DFT results

AlB2-type titanium diboride, W_Ti center, site fraction 1/8; DFT (PBEsol); mean density of states in a window of roughly ±0.4 eV centred on E_F: 0.202 states/eV per atom
Ge₅Si₇ (R3, no. 146); HSE06 hybrid DFT; computed maximum gap around the Fermi energy: 0.987 eV; computed energy gap between occupied and unoccupied states: 0.987 eV
HfTi₃Si₈ (Amm2, no. 38); DFT (PBE); mean density of states in a window of roughly ±0.4 eV centred on E_F: 0.288 states/eV per atom
LaTh₃Zn₂ (Fmm2, no. 42), (110)-oriented surface, 4.8 Å slab; r2SCAN meta-GGA (remark: doubtful); mean density of states in a window of roughly ±0.2 eV centred on E_F: 1.354 states/eV per atom
V2NbTa2C5 (Immm), (010) surface, 8.8 Å film; DFT (PBE); mean density of states in a window of roughly ±0.2 eV centred on E_F: 0.479 states/eV per atom
AlIn₂GaO₆ (R3, no. 146); SevenNet-l3i5 (machine-learned potential); elastic tensor component C44: 70.08 GPa; max. Γ phonon freq. (computed cell): 637.8 cm-1; ΔE_mix vs. R3 In₃GaO₆ and R3 Al₃GaO₆: 49.20 meV/atom; Poisson's ratio (Voigt–Reuss–Hill average): 0.315; longitudinal sound speed in the polycrystalline material: 6.752 km s⁻¹; transverse elastic wave velocity in the polycrystal: 3.510 km s⁻¹
Al₂PSb (Cm, no. 8), (010)-oriented surface, 8.3 Å slab; DFT-LDA; electron affinity χ: 4.30 eV
W3MoS7Se (P3m1); PBE+D3(BJ); computed maximum gap around the Fermi energy: 0.680 eV; computed energy gap between occupied and unoccupied states: 0.680 eV
In₂Al₄As₃P₃ (P3m1, no. 156); PET-OMat-S (machine-learned potential); transverse elastic wave velocity in the polycrystal: 3.013 km s⁻¹; elastic Debye temperature θ_D: 346.6 K
In4SbAs3 (P-43m); PET-OMat-S (machine-learned potential); cell volume per atom: 31.4 A^3/atom
TiSiO4 (P21); HSE06 hybrid DFT; computed min. direct gap: 5.827 eV
YSc₄N₅ (Immm, no. 71), (010)-oriented surface, 9.2 Å slab; DFT (PBE); surface energy σ: 1.08 J m-2
TiSi₃O₈ (P3m1, no. 156); optB88-vdW; directionally averaged hole effective mass (harmonic mean): 1.458 m_e
wadsleyite (dimagnesium silicate), neutral Liᵢ center, 28-site supercell; DFT (PBEsol); largest atomic shift in the host crystal: 0.142 Å
In3Ga2AlSb6 (P3m1), Mg substituting for In (site 3 of 3), 1 in 9; MACE-MPA-0 (machine-learned potential); substitution energy E_sub: -0.24 eV
CrMoCN (P3m1, no. 156), Sb_Mo center, site fraction 1/9; DFT (PBEsol); mean density of states in a window of roughly ±0.4 eV centred on E_F: 0.494 states/eV per atom; total spin moment per cell: 0.000 Bohr magnetons; maximum local spin moment: 0.000 Bohr magnetons
Fe2GaAs (P21); PET-OMat-S (machine-learned potential); formation energy: -0.08 eV/atom
ZrTiSi₂ (Pmn2₁, no. 31), (100)-oriented surface, 5.6 Å slab; DFT-LDA; workfunction: 4.13 eV
RhCo (P-6m2); PET-OMat-S (machine-learned potential); cell volume per atom: 12.7 A^3/atom
Ir₂PtNiSi₄ (Pm, no. 6), Zn_Ir center (next to 2 Ir, 2 Ni and 6 Si), site fraction 1/8; DFT (PBEsol); substitution energy E_sub: 2.05 eV
WTiRu₂O₈ (Cmm2, no. 35), F_O center (site 1 of 4), dopant: F, 12.5%; DFT (PBE) (remark: doubtful: the average over energy may be far from the value at the Fermi level itself, and can even change the other way); mean density of states in a window of roughly ±0.4 eV centred on E_F: 0.318 states/eV per atom
GaAlP₂ (R3m, no. 160), (112̄0)-oriented surface, 5.8 Å slab; r2SCAN meta-GGA; E_vac − E_VBM: 5.81 eV
MgZnGe₂O₆ (Pmc2₁, no. 26), neutral V_Mg center, relative to the pure elements, supercell of 40 atoms; DFT (PBE); energy of formation: 8.32 eV
In₂GaAl₂AsSb₄ (C2, no. 5); PET-OMAD-S (machine-learned potential); bulk modulus B_0: 49 GPa
ZrTi4N5 (Immm), Bi substituting for Ti (site 1 of 2), 12.5% Bi; DFT (PBE); mean density of states in a window of roughly ±0.4 eV centred on E_F: 0.438 states/eV per atom
rutile CrO2 (P42/mnm); DFT (PBEsol); mean density of states in a window of roughly ±0.4 eV centred on E_F: 0.329 states/eV per atom; maximum local spin moment: 1.716 Bohr magnetons
rhombohedral lanthanum aluminum oxide; SevenNet-0 (machine-learned potential); G_Hill: 59.96 GPa; polycrystalline Young's modulus (Hill): 161.2 GPa; elastic tensor component C11: 259.0 GPa; elastic tensor component C12: 164.1 GPa; elastic tensor component C13: 94.64 GPa; elastic tensor component C33: 331.5 GPa [experiment: C11 = 337 GPa (Brillouin scattering and ultrasound), C12 = 151 GPa (Brillouin scattering and ultrasound), C13 = 93 GPa (Brillouin scattering and ultrasound), C33 = 411 GPa (Brillouin scattering and ultrasound)]
FeCoO₄ (P2/m, no. 10), ultrathin sheet, 2 monolayers; PBE+D3(BJ); mean density of states in a window of roughly ±0.2 eV centred on E_F: 0.586 states/eV per atom; spin polarization around the Fermi energy: -91.63 %; maximum local spin moment: 2.046 Bohr magnetons
TaAsP (C2/m, no. 12); DFT (PBEsol); formation energy: -0.64 eV/atom
SnSi₇Ge₇C (R3m, no. 160); DFT-LDA; mass per unit volume: 4.348 g/cm^3; ⟨d_NN⟩: 2.250 Å; length of lattice vector a: 7.653 Å; c-axis length: 18.88 Å; average distance between Ge and its 4 nearest neighbours: 2.393 Å; average distance between C and its 4 nearest neighbours: 2.084 Å
rock-salt lead(II) selenide (Fm3̄m, no. 225), (110)-oriented surface, 6.6 Å slab; PET-MAD-S 1.6 (machine-learned potential); surface energy σ: 0.60 J m-2
tin monocarbide (P6₃mc, no. 186), N_C center (site 2 of 3), site fraction 1/24; HSE06 hybrid DFT; computed energy gap between occupied and unoccupied states: 0.000 eV